Relaxed structures from a DFT study of interstitial W in MgAl2O4 (Fd-3m)

They can include metastable forms and reference structures, such as a clean host or a free molecule. Learned potentials proposed many of the starting structures, and made any amorphous part.

A periodic cell (Al24Mg12O48W, charge +3, net moment 3 μB), relaxed in HSE06 with forces of up to 0.13 eV/Å left:
85
Lattice="-8.0847 -4.0424 4.0424 -4.0424 4.0424 8.0847 -4.0424 8.0847 -4.0424" pbc="T T T"
Al -4.063 6.014 -1.991
Al -6.055 8.021 -2.007
O -5.949 6.132 -1.904
Mg -9.708 6.23 -0.216
Al -8.008 4.027 -0.057
O -9.983 4.088 -0.146
O -4.126 6.141 -0.099
O -5.951 7.938 -0.104
Al -1.947 1.986 -0.033
Al -6.039 6.045 0.002
O -3.826 1.902 0.056
O -6.126 4.128 0.121
O -7.905 5.886 0.17
Mg -7.069 9.057 0.981
Mg -11.263 4.906 1.12
Mg -7.848 1.823 1.64
O -3.894 0.137 1.815
W -5.936 -0.015 1.912
O -10.027 1.895 1.902
O -2.026 1.877 1.87
O -7.918 3.964 1.917
O -6.145 5.927 1.947
Al -3.888 2.061 1.966
Al -5.98 4.073 2
Al -8.015 6.05 2.047
O -9.968 6.159 1.963
Al -10.06 8.091 2.046
O -8.064 -0.12 2.097
O -5.891 2.064 2.099
O -4.092 3.91 2.089
O -8.179 7.964 2.139
O -12.254 3.835 2.203
Mg -5.004 7.082 3.047
Mg -9.183 3.147 3.197
O -8.035 -1.925 3.883
O -9.919 -0.144 3.889
O -4.087 2.127 3.876
O -5.888 3.92 3.893
O -8.215 6.137 3.904
O -9.982 7.955 3.912
O -6.12 0.089 4.042
O -7.905 1.894 4.013
Al -3.977 4.027 3.996
Al -8.062 8.07 4.039
Al -8.082 -0.015 4.059
Al -5.961 2.065 4.06
Al -12.155 4.027 4.09
O -12.01 5.956 4.145
Al -10.117 6.082 4.082
O -10.268 4.218 4.188
O -6.162 8.175 4.155
O -7.928 10.002 4.191
Mg -11.069 0.985 5.007
Mg -7.02 5.062 4.999
Mg -11.112 9.095 5.044
O -7.913 0.114 5.897
O -6.12 1.891 5.895
O -3.873 4.135 5.906
Al -8.033 2.026 6.01
O -12.004 4.158 5.971
O -10.203 5.965 5.968
Al -14.107 8.024 5.999
Al -6.07 8.048 6.036
O -7.936 8.184 5.959
O -9.935 2.135 6.087
O -8.145 3.925 6.092
Al -10.101 4.076 6.075
Al -12.11 6.051 6.058
O -5.876 6.163 6.139
O -12.229 7.969 6.146
O -14.055 6.169 6.164
Mg -9.031 -1.015 7.047
Mg -4.979 2.993 7.039
Mg -9.068 7.044 7.09
Al -10.031 1.952 7.949
O -8.121 2.111 7.889
O -12.278 6.21 7.923
O -9.881 3.876 7.958
Al -7.938 4.027 7.957
Al -14.155 6.048 8.034
O -11.941 1.885 8.149
O -10.155 0.103 8.154
O -6.072 4.13 8.164
Al -12.126 1.947 10.023
O -10.165 1.946 9.953

A periodic cell (Al24Mg12O48W, charge +2, net moment 2 μB), relaxed in HSE06 with forces of up to 0.20 eV/Å left:
85
Lattice="-8.0847 -4.0424 4.0424 -4.0424 4.0424 8.0847 -4.0424 8.0847 -4.0424" pbc="T T T"
Al -4.046 6.021 -2.002
Al -6.062 8.031 -2.014
O -5.936 6.133 -1.907
O -9.972 4.087 -0.151
Al -8.009 4.027 -0.056
O -4.115 6.143 -0.106
O -5.938 7.936 -0.106
Al -1.96 1.988 -0.025
Al -6.024 6.039 0
O -3.838 1.91 0.057
O -6.119 4.122 0.117
O -7.883 5.879 0.175
Mg -7.064 9.055 0.979
Mg -11.232 4.932 1.103
Mg -7.75 1.753 1.568
O -3.877 0.159 1.817
W -5.97 -0.016 1.947
O -10.047 1.898 1.888
O -2.031 1.884 1.875
O -7.914 3.967 1.907
O -6.136 5.922 1.944
Al -3.911 2.05 1.98
Al -5.975 4.057 2.012
Al -8.011 6.042 2.046
O -9.953 6.156 1.982
Al -10.065 8.093 2.032
O -8.136 -0.146 2.123
O -4.086 3.917 2.102
O -8.17 7.96 2.136
O -5.859 2.125 2.151
O -12.242 3.848 2.185
Mg -5.002 7.084 3.041
Mg -9.168 3.122 3.166
Mg -5.591 -1.784 3.727
O -8.06 -1.928 3.896
O -9.939 -0.143 3.904
O -4.082 2.131 3.903
O -5.892 3.931 3.913
O -8.202 6.136 3.905
O -9.973 7.954 3.909
O -7.919 1.898 4.037
Al -3.984 4.027 4.004
Al -8.056 8.07 4.033
Al -8.091 -0.015 4.068
O -6.146 0.116 4.113
Al -5.966 2.063 4.069
Al -12.141 4.027 4.076
O -12.001 5.953 4.134
Al -10.105 6.075 4.065
O -6.16 8.179 4.147
O -10.251 4.206 4.176
O -7.928 10.003 4.179
Mg -11.072 0.984 5.019
Mg -7.026 5.054 5.013
Mg -11.103 9.097 5.04
O -7.927 0.112 5.916
O -6.129 1.9 5.917
O -3.894 4.123 5.911
Al -8.04 2.024 6.022
O -12.002 4.16 5.957
O -10.201 5.964 5.955
Al -12.108 6.057 6.044
Al -14.12 8.04 5.994
Al -6.055 8.046 6.042
O -7.932 8.185 5.95
O -9.94 2.128 6.093
O -8.148 3.923 6.102
Al -10.094 4.066 6.081
O -5.897 6.154 6.148
O -12.225 7.974 6.138
O -14.051 6.175 6.155
Mg -9.042 -1.015 7.049
Mg -4.994 3.001 7.046
Mg -9.063 7.042 7.08
O -8.122 2.102 7.9
O -9.882 3.853 7.938
O -12.283 6.217 7.902
Al -10.046 1.962 7.973
Al -7.967 4.027 7.986
Al -14.153 6.055 8.03
O -10.167 0.094 8.148
O -11.968 1.881 8.144
O -6.083 4.131 8.167
O -10.217 1.887 9.92
Al -12.135 1.949 10.028

A periodic cell (Al24Mg12O48W, charge +1, net moment 1 μB), relaxed in HSE06:
85
Lattice="-8.0847 -4.0424 4.0424 -4.0424 4.0424 8.0847 -4.0424 8.0847 -4.0424" pbc="T T T"
Al -4.091 6.008 -1.983
Al -6.081 8.043 -2.018
O -5.983 6.178 -1.903
O -9.997 4.088 -0.2
O -4.152 6.201 -0.117
O -5.952 7.987 -0.142
Al -2.063 1.951 0.048
Al -7.987 4.104 -0.005
O -3.968 1.873 0.121
Al -6 6.095 0.051
O -6.076 4.255 0.161
O -7.873 5.95 0.167
Mg -11.138 5.09 1.03
Mg -7.059 9.106 0.967
Mg -6.298 0.269 1.715
O -4.103 0.081 1.909
O -2.173 1.845 1.936
O -7.934 4.208 1.915
Al -4.056 2.037 2.027
Al -6.044 4.073 2.034
O -6.118 6.007 1.959
Al -8.015 6.089 2.04
O -9.954 6.207 2.049
O -10.288 1.702 2.093
O -5.957 2.137 2.143
O -12.234 3.89 2.077
O -4.141 3.926 2.148
O -8.164 8.007 2.121
O -8.283 -0.182 2.188
Mg -9.062 2.982 2.941
Mg -4.994 7.152 3.057
Mg -4.954 -1.167 3.166
O -8.238 -1.943 3.94
O -4.16 2.137 3.936
O -5.956 3.93 3.945
Al -10.084 6.041 3.939
O -8.201 6.173 3.887
O -9.999 7.975 3.87
O -10.07 -0.208 4.008
O -6.196 0.093 4.008
Al -6.085 2.045 4.03
Al -12.101 4.046 3.972
Al -4.055 4.04 4.034
O -10.205 4.132 4.035
O -12.008 5.97 4.045
Al -8.161 -0.028 4.078
O -7.997 1.876 4.147
Al -8.121 8.04 4.062
O -8.059 9.996 4.14
O -6.229 7.999 4.331
Mg -11.165 1.014 5.034
Mg -7.118 5.051 5.007
Mg -11.082 9.121 4.987
O -12.009 4.187 5.844
O -10.156 5.924 5.77
O -7.969 0.084 5.924
O -6.183 1.881 5.907
Al -12.064 6.108 5.911
Al -6.049 0.002 6.035
Al -8.108 2.009 6.024
Al -10.109 4.046 5.971
O -3.906 4.149 5.967
O -8.155 8.132 5.986
O -10.021 2.131 6.118
O -8.2 3.909 6.13
O -14.031 6.275 6.064
O -12.239 8.068 6.114
O -6.025 6.071 6.243
Al -6.334 7.919 6.206
Mg -9.133 -1 7.032
Mg -5.142 3.053 7.022
Mg -9.289 6.957 7.148
O -11.56 6.372 7.706
Al -14.465 6.361 7.835
O -8.211 2.116 7.92
O -10.007 3.916 7.918
Al -10.139 2.035 7.991
Al -8.108 4.02 8.025
O -10.216 0.159 8.16
O -12.041 1.885 8.208
O -6.229 4.098 8.225
W -12.57 5.315 8.797
Al -10.054 0.119 10.011
O -10.241 2.062 9.96
Al -12.211 1.967 10.111

A periodic cell (Al24Mg12O48W, charge -1, net moment 1 μB), relaxed in HSE06 with forces of up to 0.15 eV/Å left:
85
Lattice="-8.0847 -4.0424 4.0424 -4.0424 4.0424 8.0847 -4.0424 8.0847 -4.0424" pbc="T T T"
Al -4.106 5.999 -1.989
Al -6.097 8.04 -2.012
O -6.013 6.174 -1.906
O -10.197 4.232 -0.335
O -4.206 6.185 -0.116
O -5.984 7.974 -0.138
Al -2.028 1.97 0.05
Al -6.068 6.083 0.049
O -3.947 1.875 0.126
Al -8.06 3.937 0.101
O -6.113 4.266 0.196
O -7.955 5.922 0.162
Mg -11.169 5.097 1.045
Mg -7.113 9.074 0.951
Mg -6.445 0.613 1.349
O -4.04 0.094 1.899
O -2.143 1.859 1.94
Al -4.018 2.055 2.04
O -7.911 4.231 2.007
O -6.146 6.043 1.966
Al -8.051 6.082 2.046
Al -10.091 8.075 2.002
O -12.258 3.889 2.094
O -4.114 3.962 2.137
Al -6.031 4.108 2.056
O -9.99 6.189 2.087
O -8.182 7.991 2.145
O -8.135 -0.168 2.182
O -10.356 1.667 2.18
O -5.871 2.188 2.212
Mg -9.061 2.944 2.906
Mg -5.018 -1.126 3.1
Mg -5.035 7.216 3.08
O -8.224 -1.919 3.945
O -4.132 2.167 3.933
O -8.247 6.164 3.907
O -10.029 7.961 3.887
O -10.038 -0.202 4.008
Al -8.098 -0.02 4.044
Al -6.042 2.046 4.046
Al -12.112 4.019 3.985
O -5.929 3.964 3.953
O -10.198 4.098 4.018
Al -4.042 4.083 4.02
Al -10.124 6.024 3.976
O -6.142 0.099 4.111
O -7.951 1.879 4.136
O -12.03 5.92 4.107
Al -8.14 8.036 4.086
O -8.071 10.001 4.133
O -6.315 7.912 4.39
Mg -11.147 1.038 5.001
Mg -7.088 5.095 4.997
Mg -11.106 9.044 5.059
O -11.964 4.066 5.828
O -10.175 5.87 5.792
O -7.959 0.078 5.926
O -6.152 1.889 5.919
Al -10.063 4.011 5.934
O -3.964 4.218 5.895
O -14.214 6.389 5.885
Al -8.061 1.994 6.017
O -8.22 8.118 6.018
O -9.952 2.108 6.077
O -8.127 3.896 6.107
Al -12.132 5.964 6.12
O -12.207 7.919 6.225
Al -6.372 7.92 6.223
O -5.999 6.095 6.259
Mg -5.117 3.083 7.006
Mg -9.098 -1.022 7.069
Mg -9.369 6.914 7.204
Al -14.489 6.487 7.667
O -9.891 3.852 7.837
O -8.139 2.082 7.918
Al -10.101 2.037 7.961
Al -8.046 3.996 8.016
O -11.16 6.118 8.007
O -10.19 0.194 8.103
O -12.015 1.937 8.157
O -6.188 4.119 8.223
W -12.769 5.415 8.71
O -10.187 2.03 9.876
Al -10.058 0.153 9.956
Al -12.161 2.028 10.082

A periodic cell (Al24Mg12O48W, charge -3, net moment 1 μB), relaxed in HSE06 with forces of up to 0.37 eV/Å left:
85
Lattice="-8.0847 -4.0424 4.0424 -4.0424 4.0424 8.0847 -4.0424 8.0847 -4.0424" pbc="T T T"
Al -6.075 8.056 -2.022
O -5.905 6.178 -1.927
Al -3.864 6.265 -1.902
O -3.848 4.397 -1.835
O -9.981 3.974 -0.074
Al -8.047 3.974 -0.066
O -4.039 6.356 -0.135
O -6.008 7.971 -0.132
Al -2.086 1.992 0.019
O -6.17 4.013 -0.022
O -7.871 5.883 0.046
Al -5.97 6.023 -0.043
O -3.988 1.887 0.127
Mg -7.185 1.022 1.048
Mg -11.145 5.059 0.977
Mg -7.242 8.944 1.222
O -5.556 5.601 1.659
O -7.878 4.017 1.771
O -9.851 6.2 1.844
O -3.979 0.033 1.933
O -2.138 1.845 1.916
Al -5.927 3.896 1.89
Al -8.082 5.81 1.936
O -10.084 2.021 1.998
Al -10.101 0.09 2.149
Al -4.028 1.912 2.072
O -5.938 2.031 2.125
O -3.978 3.726 2.137
O -8.218 -0.13 2.215
O -12.247 4.091 2.195
O -7.134 7.282 2.211
Al -10.243 7.957 2.172
O -8.881 9.075 2.368
Mg -5.147 6.971 2.912
Mg -9.069 3.287 3.141
Mg -5.117 -1.023 3.155
O -5.832 3.89 3.757
O -7.844 5.475 3.787
Al -7.519 7.185 3.927
O -8.254 -1.911 3.956
O -10.03 -0.125 4.012
O -4.149 2.034 3.968
Al -4.03 3.969 4.019
Al -8.142 0.037 4.08
O -8.12 1.918 4.107
Al -6.093 2.049 4.062
Al -12.192 4.167 4.072
O -6.244 0.184 4.23
O -10.31 4.337 4.213
O -12.168 6.026 4.251
O -6.002 8.14 4.346
Al -10.224 6.388 4.417
W -9.164 8.689 4.404
O -7.88 10.372 4.372
Mg -11.291 1.022 5.052
Mg -11.441 9.13 5.11
Mg -6.898 4.588 5.232
O -6.53 2.616 5.751
O -8.05 0.174 5.966
Al -8.237 2.119 6.044
O -12.166 4.148 5.964
O -4.005 4.151 5.97
Al -10.281 4.062 6.12
Al -12.3 6.023 6.132
O -10.141 2.143 6.179
O -10.454 5.864 6.205
O -6.037 6.149 6.199
O -12.405 7.93 6.203
O -8.458 4.04 6.254
O -14.172 6.148 6.267
Mg -9.093 7.047 6.882
Mg -5.12 2.902 7.023
Mg -9.183 -0.991 7.084
O -8.372 2.184 7.968
O -12.333 6.143 7.999
Al -10.226 2.043 8.121
O -10.156 3.902 8.062
Al -8.206 4.057 8.106
O -12.085 1.885 8.217
O -6.241 4.131 8.189
Al -14.176 6.086 8.175
O -10.257 0.118 8.251
O -10.283 1.911 10.062
Al -12.207 2.016 10.124
Al -10.215 -0.02 10.179

A periodic cell (Al24Mg12O48W, charge -4), relaxed in HSE06 with forces of up to 0.43 eV/Å left:
85
Lattice="-8.0847 -4.0424 4.0424 -4.0424 4.0424 8.0847 -4.0424 8.0847 -4.0424" pbc="T T T"
Al -6.092 8.066 -2.001
O -5.928 6.219 -1.91
Al -3.872 6.287 -1.913
O -3.834 4.438 -1.843
O -4.071 6.355 -0.152
O -9.947 3.979 -0.102
Al -8.003 3.979 -0.121
O -6.127 4.039 -0.058
O -6.03 7.986 -0.101
Al -2.08 2.016 0.049
O -7.873 5.883 0.019
Al -5.963 6.025 -0.042
O -3.988 1.898 0.14
Mg -11.184 5.001 0.93
Mg -7.194 1.037 1.046
Mg -7.238 8.917 1.266
O -5.486 5.613 1.65
O -7.837 4.01 1.703
O -9.932 6.214 1.727
O -2.145 1.86 1.938
Al -5.919 3.92 1.871
Al -8.208 5.779 1.866
O -3.993 0.056 1.953
O -10.077 2.083 2.006
Al -10.096 0.114 2.126
Al -4.038 1.926 2.091
O -5.94 2.052 2.123
O -8.211 -0.115 2.226
O -3.978 3.732 2.157
O -12.273 4.101 2.201
O -7.195 7.171 2.237
Al -10.242 7.952 2.187
O -8.874 9.079 2.349
Mg -5.174 6.962 2.979
Mg -5.133 -1.016 3.163
Mg -9.043 3.353 3.156
O -5.871 3.926 3.745
O -8.321 5.291 3.682
O -8.244 -1.88 3.99
O -10.031 -0.09 4.024
O -4.165 2.057 3.989
Al -4.044 3.986 4.036
Al -7.471 6.925 3.985
Al -8.145 0.059 4.091
O -8.119 1.941 4.119
Al -6.106 2.073 4.069
Al -12.225 4.152 4.096
O -6.252 0.217 4.222
O -12.146 6.005 4.236
O -10.402 4.211 4.266
O -5.966 8.272 4.329
Al -10.052 6.23 4.368
W -9.007 8.591 4.36
O -7.866 10.386 4.356
Mg -11.323 1.052 5.067
Mg -11.311 9.117 5.072
Mg -6.945 4.66 5.199
O -6.53 2.653 5.755
O -8.039 0.199 5.989
O -12.196 4.148 6.004
O -3.994 4.151 5.988
Al -8.231 2.136 6.055
Al -10.31 4.03 6.145
Al -12.266 6.032 6.096
O -10.137 2.129 6.216
O -10.421 5.839 6.178
O -14.148 6.164 6.245
O -12.365 7.948 6.151
O -8.469 4.04 6.268
O -5.99 6.143 6.289
Mg -9.06 7.049 6.838
Mg -5.136 2.901 7.036
Mg -9.162 -0.993 7.1
O -8.345 2.185 7.993
O -12.285 6.177 7.961
Al -10.205 2.035 8.146
O -10.148 3.899 8.086
Al -8.2 4.067 8.121
O -12.059 1.884 8.243
O -6.243 4.139 8.219
Al -14.141 6.096 8.17
O -10.254 0.116 8.254
O -10.281 1.911 10.076
Al -12.204 2.019 10.148
Al -10.191 -0.023 10.162

A periodic cell (Al24Mg12O48W, net moment 2 μB), relaxed in HSE06 with forces of up to 0.11 eV/Å left:
85
Lattice="-8.0847 -4.0424 4.0424 -4.0424 4.0424 8.0847 -4.0424 8.0847 -4.0424" pbc="T T T"
Al -3.991 6.11 -2.011
O -5.927 6.227 -1.988
O -4.187 6.185 -0.163
O -5.969 7.997 -0.179
O -10.013 3.969 -0.139
Al -8.074 4.066 -0.057
Al -6.058 6.058 -0.105
Al -2.034 2.065 -0.017
O -6.175 4.138 -0.017
O -7.969 5.983 0.019
O -3.944 1.895 0.093
Mg -7.122 1.041 0.969
Mg -11.122 5.083 0.958
Mg -7.037 9.13 0.955
O -6.105 5.925 1.711
O -7.971 4.2 1.812
O -3.927 0.105 1.879
O -2.135 1.909 1.861
Al -6.054 4.063 1.908
Al -8.015 6.114 1.935
O -10.028 6.359 1.919
Al -2.006 0.025 1.986
Al -10.087 0.067 2.039
O -10.181 2.005 1.967
Al -4.055 2.028 1.968
O -5.964 2.152 2.048
O -8.176 -0.08 2.142
O -4.13 3.924 2.067
O -12.212 3.986 2.126
O -8.178 8.059 2.086
Mg -5.082 -0.985 2.997
Mg -9.064 3.156 3.081
Mg -5.329 6.936 3.152
O -7.398 6.334 3.719
Al -10.463 6.503 3.677
O -5.917 3.926 3.822
O -10.058 8.267 3.756
O -8.198 -1.869 3.933
O -9.995 -0.079 3.944
Al -6.092 2.07 3.921
O -4.147 2.128 3.865
Al -8.097 0.037 4.023
Al -4.05 4.034 3.973
O -6.167 0.207 4.076
O -7.999 1.922 4.146
Al -12.176 4.015 4.078
O -12.113 5.989 4.135
Al -8.003 8.105 4.056
O -6.083 8.338 4.225
O -7.907 10.009 4.197
O -10.339 3.895 4.386
W -8.719 5.372 4.75
Mg -11.157 1.052 4.994
Mg -11.148 9.153 5.085
Mg -6.401 4.455 5.605
O -7.961 0.145 5.937
Al -5.994 0.184 5.915
O -6.184 2.09 5.86
O -4.088 4.15 5.942
O -12.26 4.092 6.009
O -7.937 8.279 5.975
Al -8.156 2.006 6.065
Al -12.185 6.016 6.115
O -12.243 7.95 6.13
Al -14.178 8.059 6.073
Al -10.43 3.865 6.24
O -14.081 6.202 6.184
O -5.924 6.224 6.2
O -10.065 2.034 6.264
O -8.229 3.854 6.256
O -10.348 5.704 6.25
Mg -9.193 -0.952 7.009
Mg -9.078 7.026 6.965
Mg -4.992 2.914 7.173
O -8.239 2.106 7.998
O -12.273 6.23 7.988
Al -10.136 1.963 8.146
O -10.066 3.829 8.072
Al -8.144 4.025 8.109
O -6.179 4.161 8.092
Al -14.118 6.12 8.14
O -10.265 0.075 8.231
O -12.049 1.893 8.205
O -10.254 1.863 10.03
Al -12.135 2.063 10.113

A periodic cell (Al24Mg12O48W, charge -2, net moment 2 μB), relaxed in HSE06:
85
Lattice="-8.0847 -4.0424 4.0424 -4.0424 4.0424 8.0847 -4.0424 8.0847 -4.0424" pbc="T T T"
Al -4.066 5.992 -2.038
O -6.012 6.109 -1.968
O -4.227 5.976 -0.183
O -6.024 7.92 -0.192
O -10.004 3.915 -0.077
Al -1.959 2.025 -0.01
Al -8.104 4.002 0.008
Al -6.081 5.993 -0.021
O -6.204 4.085 0.129
O -7.98 5.907 0.093
O -3.751 2.382 0.283
Mg -3.266 4.402 0.774
Mg -7.029 9.062 1.02
Mg -7.112 1.104 1.081
Mg -11.108 5.019 1.057
O -3.895 0.11 1.92
O -10.214 1.869 1.871
O -8.013 4.099 1.929
O -6.215 5.912 1.915
O -8.12 -0.179 2.049
Al -2.046 -0.032 1.997
O -2.085 1.87 1.958
Al -8.094 6.031 2.007
Al -4.055 2.023 2.078
O -12.32 3.877 2.062
Al -6.112 4.001 2.089
O -9.96 6.19 2.071
O -8.163 7.957 2.124
O -5.955 2.13 2.194
O -4.274 3.891 2.297
Mg -5.038 -1.073 2.958
Mg -4.96 7.013 2.985
Mg -9.145 2.97 3.127
O -9.825 -0.147 3.812
O -10.463 4.266 3.807
O -8.132 -1.975 3.914
Al -12.304 4.311 3.866
O -8.234 6.146 3.905
O -9.988 7.988 3.887
Al -7.977 -0.082 3.962
O -7.886 1.769 4
O -4.172 2.066 3.992
O -6.034 3.862 4.004
Al -10.171 6.098 3.96
Al -8.079 8.045 4.025
O -6.069 0.056 4.1
Al -6.066 1.97 4.056
Al -4.125 3.956 4.148
O -12.118 6.143 4.052
O -6.157 8.141 4.117
O -7.992 9.949 4.148
Mg -6.993 5.153 5.009
Mg -11.195 9.053 4.975
W -10.767 2.742 5.413
O -12.364 4.267 5.707
O -7.826 -0.015 5.847
Al -8.316 1.854 5.888
O -6.224 1.885 5.933
O -10.3 6.079 5.862
O -7.959 8.126 5.926
Al -6.018 -0.004 6.007
Al -12.207 6.097 5.999
O -3.984 4.098 6.059
O -9.988 0.965 6.183
O -14.099 6.189 6.211
O -5.891 6.175 6.176
O -12.283 7.987 6.182
Al -9.703 4.44 6.451
O -7.953 4.527 6.458
Mg -9.23 -0.778 6.939
Mg -5.128 2.97 7.089
Mg -9.098 7.015 7.08
Al -10.284 1.847 7.855
O -8.292 2.138 7.881
O -12.265 6.146 7.935
Al -14.164 6.03 8.077
Al -8.003 3.977 8.16
O -6.161 4.154 8.235
O -9.688 4.577 8.195
O -10.324 -0.018 8.344
O -12.177 1.764 8.285
O -10.237 1.887 9.943
Al -12.114 1.97 10.104
Al -14.081 4.003 10.06
Al -10.163 -0.006 10.152

A periodic cell (Al24Mg12O48W, charge +5, net moment 1 μB), relaxed in DD-RSH-CAM with forces of up to 0.18 eV/Å left:
85
Lattice="-8.0847 -4.0424 4.0424 -4.0424 4.0424 8.0847 -4.0424 8.0847 -4.0424" pbc="T T T"
Al -3.973 6.037 -2.061
Al -5.968 8.059 -2.057
O -5.832 6.2 -1.889
O -9.876 3.924 -0.184
Al -2.017 1.971 -0.064
O -7.93 5.964 -0.069
O -4.077 6.101 -0.124
O -5.859 7.978 -0.116
Al -8.019 4.006 0.025
Al -5.937 6.029 -0.014
O -3.951 1.859 0.094
O -6.154 4.151 0.105
Mg -11.071 4.993 0.923
Mg -7.029 0.983 0.959
Mg -7.016 9.094 0.992
O -2.218 1.782 1.82
Al -7.984 6.097 1.821
O -3.916 -0.093 1.885
O -10.159 1.88 1.861
O -7.957 4.211 1.88
O -6.151 5.96 1.852
Al -4.073 1.986 1.988
Al -6.031 4.025 2
O -9.91 6.183 2.044
O -8.15 -0.157 2.072
O -5.954 2.092 2.134
O -4.124 3.887 2.133
O -8.166 7.952 2.129
O -12.149 3.949 2.164
Mg -9.023 2.955 2.962
Mg -5.001 7.036 3.011
Mg -5.256 -0.881 3.1
O -8.159 -1.921 3.909
O -9.953 -0.168 3.918
Al -8.108 -0.025 3.905
O -4.141 2.09 3.898
O -5.956 3.905 3.895
O -10.007 8.012 3.894
Al -6.073 2.028 4.029
Al -12.12 3.856 4.036
Al -4.086 3.993 4.015
W -9.945 5.983 4.019
O -8.136 6.19 3.976
Al -7.96 8.211 4.01
O -10.201 4.077 4.149
O -11.901 6.245 4.122
O -6.111 8.201 4.099
Al -11.827 8.253 4.137
O -7.889 10.031 4.115
O -6.278 0.132 4.225
O -8.004 1.839 4.176
Mg -11.058 0.949 5.054
Mg -6.98 4.961 5.121
O -6.164 1.921 5.919
O -3.862 4.113 5.889
O -11.97 4.158 5.881
O -7.921 8.184 5.878
Mg -11.711 9.976 5.942
Al -6 0.071 6.02
Al -8.058 2.012 6.028
O -10.158 5.857 5.978
Al -14.134 8.042 6.041
O -12.103 8.024 5.967
Al -10.082 3.934 6.138
Al -12.105 6.018 6.097
O -13.94 6.176 6.138
O -5.905 6.151 6.145
O -9.944 2.078 6.2
O -8.18 3.863 6.192
O -7.914 0.102 6.29
Mg -9.282 -1.178 6.864
Mg -5.028 3.012 7.054
Mg -9.043 7.116 7.068
O -12.155 6.198 7.919
O -9.94 3.842 7.983
Al -10.101 1.975 8.076
O -8.109 1.963 8.051
Al -8.043 4.052 8.065
Al -14.076 6.065 8.061
O -9.936 0.072 8.185
O -11.95 1.826 8.169
O -6.158 4.122 8.157
O -10.108 1.864 9.979
Al -12.101 1.976 10.073
Al -14.11 4.012 10.051

A periodic cell (Al24Mg12O48W, charge +4, net moment 2 μB), relaxed in DD-RSH-CAM with forces of up to 0.17 eV/Å left:
85
Lattice="-8.0847 -4.0424 4.0424 -4.0424 4.0424 8.0847 -4.0424 8.0847 -4.0424" pbc="T T T"
Al -4.105 6.187 -2.136
O -6.006 6.237 -1.917
O -4.214 6.106 -0.191
O -10.059 3.953 -0.123
O -5.98 8.003 -0.116
Al -1.995 2.012 -0.017
Al -8.184 4.04 -0.021
W -4.179 4.169 -0.019
Al -6.221 6.185 -0.013
O -3.974 2.122 0.086
O -8.029 5.935 0.09
O -6.114 4.178 0.159
Mg -7.089 1.073 0.973
Mg -11.154 5.093 0.992
Mg -7.108 9.113 1.034
O -3.952 0.177 1.887
O -10.299 1.926 1.858
O -2.176 2.041 1.884
O -8.031 4.162 1.901
O -6.268 5.959 1.907
Al -2.053 0.038 2.016
O -4.163 3.953 2.026
Al -8.154 6.063 2.003
O -8.253 -0.066 2.136
Al -4.094 1.999 2.087
O -5.965 2.153 2.14
O -12.294 3.982 2.131
Al -6.194 4.049 2.062
O -10.034 6.187 2.147
O -8.24 7.95 2.124
Mg -5.086 -0.995 3.005
Mg -9.178 3.009 3.027
Mg -5.1 7.071 3.003
O -8.254 -1.834 3.896
O -10.209 -0.047 3.925
O -4.16 2.168 3.925
O -5.9 3.91 3.87
O -10.045 7.975 3.901
Al -8.039 0.052 4.003
Al -6.074 2.014 4.035
Al -10.18 6.041 4.026
Al -8.144 8.122 3.967
O -7.98 1.941 4.149
Al -12.148 4.051 4.065
O -10.276 4.135 4.142
Al -4.055 4.069 4.082
O -8.25 6.198 4.081
O -6.255 8.215 4.123
O -8.046 9.997 4.126
O -6.203 0.116 4.173
O -12.024 5.904 4.199
Mg -6.936 4.982 4.92
Mg -11.131 9.091 5.067
O -8.17 0.142 5.909
Mg -10.312 0.442 5.865
O -6.22 1.92 5.94
O -12.074 4.139 5.947
O -3.955 4.191 5.934
O -10.303 5.917 5.927
Al -10.209 4.038 6.048
O -8.023 8.214 6.013
Al -6.089 0.01 6.071
Al -8.074 2.106 6.059
Al -12.157 6.072 6.088
O -9.942 2.236 6.204
O -8.19 4.128 6.194
O -14.079 6.221 6.154
O -6.082 6.236 6.172
Mg -8.511 6.263 6.233
O -12.294 7.99 6.17
Mg -5.102 3.065 7.061
Mg -9.019 -1.132 7.187
O -10.261 0.166 8.008
O -8.182 2.181 7.96
O -9.991 3.971 7.988
Al -14.197 6.092 8.045
O -12.299 6.208 7.969
Al -10.117 2.106 8.105
Al -8.113 4.008 8.104
O -12.059 1.932 8.203
O -6.227 4.231 8.196
O -10.244 1.916 9.964
Al -14.129 4.107 9.995
Al -10.132 0.023 10.128
Al -12.137 2.059 10.078
